Sb incorporated on the As sublattice (Sb_As) in tetragonal LaRhAsO (P4/nmm, tetragonal) (1-in-8 replacement) was studied in HSE06, where its substitution energy equals 0.49 eV.
The (010) surface of MgHgZnTe3 (Cm) (4.5 Å film) was studied in HSEsol (remark: doubtful: it includes the strain energy of another functional's geometry), where its γ_surf equals 0.24 J m-2.
As incorporated on the Ir sublattice (As_Ir) (site 1 of 2) in orthorhombic TaIr (Pmma, orthorhombic) (1-in-12 replacement) was studied in r2SCAN, where its average DOS within approximately ±0.4 eV of the Fermi level equals 0.682 states/eV per atom.
Experiment gives undoped NiC2N2S2 (C2/m) a band gap of 2.5 eV (powder, diffuse reflectance). Fe incorporated on the Ni sublattice (Fe_Ni) in monoclinic NiC₂N₂S₂ (C2/m, monoclinic) (1-in-4 replacement) was studied in HSE06, where its computed largest spacing between adjacent energy levels near the Fermi level equals 2.332 eV, its computed gap between the highest occupied and lowest unoccupied levels equals 2.332 eV, its net μ_spin per cell equals 7.999 μB and its largest on-site spin moment equals 1.906 μB.
The (010) surface of TaAs2 (C2/m) (8.4 Å film) was studied in HISS (remark: doubtful), where its E_vac − EF equals 4.80 eV.
As incorporated on the Se sublattice (As_Se) (site 2 of 2) in orthorhombic ordered Mg₀.₅Zn₀.₅Se (Pmc2₁, orthorhombic) (1-in-16 replacement) was studied in LDA (remark: doubtful: it includes the strain energy of another functional's geometry), where its substitution energy equals 2.62 eV.
monoclinic Ge₅Si₂C (Cm, monoclinic) was studied in HSEsol, where its average DOS within approximately ±0.4 eV of the Fermi level equals 0.029 states/eV per atom.
Within HSE12s, Ta incorporated on the Ti sublattice (Ta_Ti) (14-fold site) in hexagonal Ti₆Ga₂C (P-62m, hexagonal) (1-in-18 replacement) is found to have an average DOS within approximately ±0.4 eV of the Fermi level of 0.466 states/eV per atom.
Within HSE06, the (11-20) surface plane of hexagonal KZnP (P-6m2, hexagonal) (film 10.1 angstroms in thickness) is found to have an average distance from each atom to its closest neighbor of 2.582 Å, a film thickness measured between the outermost atomic centers of 9.116 Å and a minimum interatomic distance of 2.196 Å.
Within r2SCAN, a neutral vacant Cd site (Va_Cd) (site 1 of 3) in monoclinic ordered Mg₀.₂₅Cd₀.₇₅Te (Pm, monoclinic) (32-atom simulation cell) is found to have an average outward displacement of the defect's nearest neighbors of -0.210 Å and a maximum change in position of a host atom of 0.225 Å.
Within optB86b-vdW, a (001) film of NiAu (about 14 Å thick, with Pd for the outermost Au) is found to have a computed bandgap of 0.00 eV.
Hf incorporated on the Ti sublattice (Hf_Ti) in tetragonal TiRh₃In₂ (P4/mmm, tetragonal) (1-in-4 replacement) was studied in SCAN+rVV10, where its average DOS within approximately ±0.4 eV of the Fermi level equals 0.517 states/eV per atom.